Calculated properties

Compound & Symmetry & System & Functional & Result & experiment \\
\hline
2H-silicon carbide & P6$_{3}$mc & neutral $\mathrm{V_{Si}}$ center, Si-rich limit & DFT-r2SCAN & ΔE$_{f}$ 7.6 eV & - \\
Ba15Cu8PdW8O48 & C2 & - & a learned potential, on a structure that the potential relaxed and DFT didn't & MLIP-relaxed volume (no DFT relaxation) 13.25 Å^3/atom; MLIP formation energy (MLIP-relaxed structure, no DFT relaxation) -2.437 eV per atom; ΔE$_{MLIP}$ vs. competing phases (MLIP-relaxed, not DFT-relaxed) 36 meV/atom & - \\
V$_{6}$C$_{5}$ & P3$_{1}$12 & - & DFT-r2SCAN & atomic volume 10 Å^3/atom & volume = 9.79 Å³/atom (diffraction) \\
Ba$_{3}$Cu$_{2}$O$_{6}$ & I4/mmm & - & DFT-r2SCAN & bulk modulus B$_{0}$ 100 GPa & - \\
Bi$_{12}$HfO$_{20}$ & R3 & - & DFT-r2SCAN & net magnetization 0.0 Bohr magnetons per atom & - \\
TlSnNb$_{2}$S$_{4}$ & Pmm2 & - & r²SCAN+rVV10 & atomic volume 21 Å^3/atom & - \\
SnSbSe2S2 & P-3m1 & - & r²SCAN+rVV10 & atomic volume 26 Å^3/atom & - \\
Tl$_{3}$NbS$_{4}$ & I-43m & - & r²SCAN+rVV10 & atomic volume 28 Å^3/atom & - \\
Li$_{2}$ThO$_{3}$ & Cmmm & - & DFT-r2SCAN & formation enthalpy -3.0 eV per atom & - \\
Mg$_{3}$ZnO$_{4}$ & Pmn2$_{1}$ & - & DFT-HSE06 & calculated bandgap 4.5 eV & - \\
Ruddlesden-Popper rubidium tetrachlorocadmate & - & - & r²SCAN+rVV10 & calculated bandgap 3.8 eV & - \\
W$_{3}$TeO$_{12}$ & P1 & - & DFT-r2SCAN & net magnetization 0.0 Bohr magnetons per atom & - \\
ScSnO$_{2}$ & R-3m & - & DFT-r2SCAN & bulk modulus B$_{0}$ 128 GPa & - \\
YZrAs$_{2}$ & R-3m & - & DFT-r2SCAN & shear modulus G 64 GPa; Young's modulus 160 GPa & - \\
GaHfSe$_{3}$ & R3m & - & r²SCAN+rVV10 & bulk modulus B$_{0}$ 39 GPa & - \\
Nb$_{11}$RuSi$_{24}$ & C222 & - & DFT-PBEsol & atomic volume 14 Å^3/atom & - \\
Mg$_{5}$SnV$_{12}$O$_{36}$ & C2/m & spin polarisation off & DFT-r2SCAN & atomic volume 11 Å^3/atom & - \\
Li13Ag3Co16C64O64 & R3m & - & DFT-r2SCAN & crystallographic density D$_{x}$ 1.89 g cm⁻³; ΔE vs. competing phases 354 meV/atom; crystal binding energy relative to isolated atoms 5.62 eV per atom & - \\
Ni$_{9}$Be$_{3}$Si$_{4}$ & P4/mmm & - & DFT-r2SCAN & bulk modulus B$_{0}$ 221 GPa & - \\
BaB$_{2}$O$_{4}$ (barium borate) & R-3 & - & DFT-r2SCAN & formation enthalpy -2.9 eV per atom & - \\
BaCaH$_{4}$ & P2$_{1}$/c & - & DFT-r2SCAN & calculated minimum vertical gap between the valence and conduction bands 3.26 eV & - \\
Cu3S8 & R-3 & - & r²SCAN+rVV10 & atomic volume 17 Å^3/atom & - \\
brownmillerite Ca$_{2}$MnGaO$_{5}$ & Ima2 & - & DFT-r2SCAN & bulk modulus B$_{0}$ 140 GPa & - \\
ZrSi$_{3}$S$_{8}$ & P2$_{1}$/c & - & DFT-HSE06 & calculated minimum vertical gap between the valence and conduction bands 1.72 eV; calculated band gap including spin-orbit coupling 1.59 eV & - \\